compound  symmetry  system  experiment  theory  remark  result
In3As2Sb  Pm  -  -  DFT (PBE)  doubtful  Debye temperature from elastic wave velocities 212.8 K
Al3InSb2As2  Pmm2  -  -  PBE+D3  -  formation enthalpy -0.26 eV/atom
InGaS2  I222  -  -  r2SCAN meta-GGA  -  calculated energy gap 0.35 eV
ZrHfO4  P-4m2  -  -  HSE06 hybrid DFT  -  calculated energy gap 5.96 eV
Ge2SbGaTe5  P3m1  -  -  r2SCAN+rVV10  doubtful: it includes the strain energy of another functional's geometry  formation enthalpy -0.10 eV/atom
ZrSn2TiO8  I-4  -  -  DFT (PBE)  -  hole eff. mass (directional harmonic avg.) 2.921 mₑ
YLuAl2O6  I-42m  under 20 GPa pressure  -  DFT (PBE)  -  lowest ω_opt(Γ) (< 0 if imaginary) -180.6 cm⁻¹
Mn5S4Se  R3m  -  -  DFT (PBE)  -  magnetic moment per atom 2.49 μB per atom
rock-salt InN  Fm-3m  -  InN (P63mc): volume = 15.39 Å³/atom (diffraction)  rSCAN  -  atomic volume 12.6 Å^3/atom
ZrV2N3  I4/mmm  -  -  r2SCAN meta-GGA  -  atomic volume 10.0 Å^3/atom
CuPt-ordered GaInAs2  -  -  -  r2SCAN+D3(BJ)  -  atomic volume 25.3 Å^3/atom
NbW2ReS8  Pmm2  -  -  r2SCAN+D3(BJ)  -  cell parameter a 3.235 Å; unit-cell edge length b 11.99 Å; c 5.554 Å; ρ 6.960 g/cm^3; ⟨d_NN⟩ 2.401 Å; minimum first-shell coordination distance d_min of W 2.400 Å